Calculated properties

PET-OMAD-S (machine-learned potential) gives NiBiSe in P213 a shear modulus (Hill average) of 42.83 GPa, a Young's modulus (Hill average) of 111.6 GPa, an elastic constant C11 of 159.2 GPa, an elastic constant C12 of 62.32 GPa, an elastic constant C44 of 39.45 GPa and a Poisson's ratio (Hill average) of 0.303.
PET-OMAD-S (machine-learned potential) predicts that CuInS2 in R-3m has a shear modulus (Hill average) of 10.95 GPa, a Young's modulus (Hill average) of 31.04 GPa, an elastic constant C11 of 73.76 GPa, an elastic constant C12 of 35.06 GPa, an elastic constant C13 of 49.43 GPa and an elastic constant C33 of 217.9 GPa.
PBEsol predicts that wurtzite indium monoantimonide (initial space group Cmc21) has a shear modulus (Hill average) of 20.06 GPa, a Young's modulus (Hill average) of 52.05 GPa, an energy relative to the zinc blende structure of 11.64 meV/atom, a Poisson's ratio (Hill average) of 0.297, a Vickers hardness (empirical estimate) of 3.029 GPa and a longitudinal speed of sound in a polycrystal of 3.503 km/s. As measured, InSb (F-43m) has a shear modulus of 22.1 GPa (isotropic average of measured elastic constants), a Poisson's ratio of 0.298 (isotropic average of measured elastic constants) and a longitudinal speed of sound of 3.7 km/s. As measured, InSb (sphalerite, F-43m) has a Vickers hardness of 220 kgf/mm² (square pyramid, H50). As measured, InSb (zincblende, F-43m) has a Young's modulus of 61.9 GPa (isotropic polycrystal average).
PET-OMat-S (machine-learned potential) predicts that AuAg2Ga in P-6m2 has a shear modulus (Hill average) of 21.68 GPa, a Young's modulus (Hill average) of 60.06 GPa, an elastic constant C11 of 109.5 GPa, an elastic constant C12 of 74.18 GPa, an elastic constant C13 of 72.78 GPa and an elastic constant C33 of 128.5 GPa.
PET-OMAD-S (machine-learned potential) gives Al2BP3 in P3m1 a shear modulus (Hill average) of 51.63 GPa, a Young's modulus (Hill average) of 131.6 GPa, an elastic constant C11 of 159.5 GPa, an elastic constant C12 of 58.09 GPa, an elastic constant C13 of 55.70 GPa and an elastic constant C33 of 223.5 GPa.
PET-OMat-S (machine-learned potential) predicts that TiTaNb2N4 in P4mm has a shear modulus (Hill average) of 117.2 GPa, a Young's modulus (Hill average) of 309.8 GPa, an elastic constant C11 of 473.2 GPa, an elastic constant C12 of 284.4 GPa, an elastic constant C13 of 161.3 GPa and an elastic constant C33 of 456.5 GPa.
PET-MAD-S 1.6 (machine-learned potential) gives HfZr2NbN4 in P-6m2 a shear modulus (Hill average) of 174.3 GPa, a Young's modulus (Hill average) of 420.2 GPa, an elastic constant C11 of 485.5 GPa, an elastic constant C12 of 128.2 GPa, an elastic constant C13 of 94.47 GPa and an elastic constant C33 of 533.8 GPa.
PET-OMAD-S (machine-learned potential) gives AgAl3 in Cmmm a shear modulus (Hill average) of 30.25 GPa, a Young's modulus (Hill average) of 81.49 GPa, a Poisson's ratio (Hill average) of 0.347, a longitudinal speed of sound in a polycrystal of 5.181 km/s, a transverse speed of sound in a polycrystal of 2.507 km/s and an elastic Debye temperature of 330.9 K.
PET-OMAD-S (machine-learned potential) predicts that NbP in P-6m2 has a shear modulus (Hill average) of 101.1 GPa, a Young's modulus (Hill average) of 254.5 GPa, an elastic constant C11 of 241.1 GPa, an elastic constant C12 of 106.7 GPa, an elastic constant C13 of 144.8 GPa and an elastic constant C33 of 355.5 GPa.
PBEsol predicts that 2H-carborundum in P63mc (5 GPa) has a shear modulus (Hill average) of 188.0 GPa, a Young's modulus (Hill average) of 448.1 GPa, an elastic constant C11 of 529.8 GPa, an elastic constant C12 of 129.0 GPa and an elastic constant C13 of 71.58 GPa. When SiC (α (6H), P63mc) at ambient pressure is measured, the Young's modulus is 450 GPa. When SiC (α (mainly 6H), P63mc) at ambient pressure is measured, the shear modulus is 195 GPa (ceramic, hot-pressed, Al-based sintering aid, ultrasonic wave speeds).
PET-MAD-S 1.6 (machine-learned potential) gives defect chalcopyrite HgAl2Se4 in I-4 a shear modulus (Hill average) of 21.69 GPa, a Young's modulus (Hill average) of 54.58 GPa, an elastic constant C11 of 55.75 GPa, an elastic constant C12 of 24.02 GPa, an elastic constant C13 of 31.12 GPa and an elastic constant C33 of 55.74 GPa.
PET-OMAD-S (machine-learned potential) gives Ga2AlSb3 in I-4m2 a shear modulus (Hill average) of 27.29 GPa, a Young's modulus (Hill average) of 68.91 GPa, an elastic constant C11 of 90.12 GPa, an elastic constant C12 of 18.59 GPa, an elastic constant C13 of 36.28 GPa and an elastic constant C33 of 72.71 GPa.
LDA predicts that galena (lead monosulfide) in Fm-3m has a shear modulus (Hill average) of 34.44 GPa, a Young's modulus (Hill average) of 87.85 GPa, an elastic constant C11 of 160.7 GPa, an elastic constant C12 of 17.44 GPa, an elastic constant C44 of 20.07 GPa and a highest zone-centre vibration of the computed cell of 129.2 cm⁻¹. In experiments on it, the shear modulus is 31.9 GPa (galena, 298 K, isotropic average), the Young's modulus is 71.5 GPa (galena), the C11 is 124 GPa, the C12 is 29.8 GPa (galena, single crystal, 298 K) and the C44 is 24.8 GPa (cubic).
PET-OMAD-S (machine-learned potential) predicts that ZnO in Cmc21 has a shear modulus (Hill average) of 38.39 GPa, a Young's modulus (Hill average) of 105.7 GPa, an elastic constant C11 of 196.5 GPa, an elastic constant C12 of 123.3 GPa, an elastic constant C13 of 106.6 GPa and an elastic constant C33 of 217.3 GPa. When ZnO (P63mc) is measured, the shear modulus is 44.3 GPa and the Young's modulus is 123.5 GPa (polycrystal, 298 K).
PBEsol predicts that In2AlSb3 in I-4m2 has a shear modulus (Hill average) of 23.23 GPa, a Young's modulus (Hill average) of 59.69 GPa, an elastic constant C11 of 82.23 GPa, an elastic constant C12 of 21.30 GPa and an elastic constant C13 of 35.70 GPa.
PBEsol gives α-silver gallate in R-3m a shear modulus (Hill average) of 49.22 GPa, a Young's modulus (Hill average) of 133.6 GPa, an elastic constant C11 of 244.3 GPa, an elastic constant C12 of 89.94 GPa and an elastic constant C13 of 84.01 GPa.
PBE gives rocksalt sodium fluoride a shear modulus (Hill average) of 29.35 GPa, a Young's modulus (Hill average) of 72.28 GPa, an elastic constant C11 of 90.83 GPa, an elastic constant C12 of 21.86 GPa and an elastic constant C44 of 26.35 GPa. When it is measured, the shear modulus is 30.7 GPa, the Young's modulus is 76 GPa, the C11 is 97 GPa, the C12 is 24 GPa (NaCl type, single crystal, 298 K) and the C44 is 28.1 GPa (cubic, single crystal, 298 K).
PBEsol predicts that B2 RhY in Pm-3m has a shear modulus (Hill average) of 37.77 GPa, a Young's modulus (Hill average) of 102.7 GPa, an elastic constant C11 of 167.1 GPa, an elastic constant C12 of 98.95 GPa, an elastic constant C44 of 40.43 GPa and a Poisson's ratio (Hill average) of 0.359.
PET-OMAD-S (machine-learned potential) gives ScAgO2 in P63/mmc a shear modulus (Hill average) of 26.57 GPa, a Young's modulus (Hill average) of 74.75 GPa, an elastic constant C11 of 201.6 GPa, an elastic constant C12 of 72.92 GPa, an elastic constant C13 of 86.59 GPa and an elastic constant C33 of 348.1 GPa.
PBEsol predicts that rock-salt KBr in Fm-3m has a shear modulus (Hill average) of 8.32 GPa, a Young's modulus (Hill average) of 21.28 GPa, an elastic constant C12 of 4.79 GPa, an elastic constant C44 of 4.95 GPa and a Poisson's ratio (Hill average) of 0.279. When KBr (Fm-3m) is measured, the shear modulus is 7.85 GPa, the Young's modulus is 27 GPa, the C12 is 5.8 GPa (cubic, single crystal, 298 K), the C44 is 5.07 GPa (cubic, single crystal, 298 K) and the Poisson's ratio is 0.272 (rock salt, 293 K, Hill average of single-crystal constants, resonance).
PET-OMAD-S (machine-learned potential) gives BeAl2Rh3 in P-3m1 a shear modulus (Hill average) of 99.71 GPa, a Young's modulus (Hill average) of 255.2 GPa, a highest zone-centre vibration of the computed cell of 350.5 cm⁻¹, an energy of mixing from BeRh and AlRh in the Pm-3m structure of -12.04 meV/atom, a Poisson's ratio (Hill average) of 0.280 and a longitudinal speed of sound in a polycrystal of 6.246 km/s.
PET-OMAD-S (machine-learned potential) predicts that bcc wolfram has a shear modulus (Hill average) of 118.9 GPa, a Young's modulus (Hill average) of 314.4 GPa, an elastic constant C11 of 439.1 GPa, an elastic constant C12 of 222.5 GPa, an elastic constant C44 of 126.6 GPa and a highest zone-centre vibration of the computed cell of 173.7 cm⁻¹. Measurements on it find a shear modulus of 160.2 GPa (295 K, Voigt-Reuss-Hill average of ultrasonic elastic constants), a Young's modulus of 407 GPa (bcc, 293 K), a C11 of 501 GPa (bcc), a C12 of 198 GPa (bcc) and a C44 of 151 GPa (bcc, single crystal, 298 K).
vdW-DF-C09 gives antifluorite K2Se in Fm-3m a shear modulus (Hill average) of 8.21 GPa, a Young's modulus (Hill average) of 21.52 GPa, an elastic constant C11 of 32.07 GPa, an elastic constant C12 of 12.41 GPa and an elastic constant C44 of 7.27 GPa.
PET-OMAD-S (machine-learned potential) predicts that MgSc in R-3m has a shear modulus (Hill average) of 23.13 GPa, a Young's modulus (Hill average) of 59.61 GPa, a highest zone-centre vibration of the computed cell of 257.6 cm⁻¹, a Poisson's ratio (Hill average) of 0.289, a longitudinal speed of sound in a polycrystal of 5.532 km/s and a transverse speed of sound in a polycrystal of 3.015 km/s.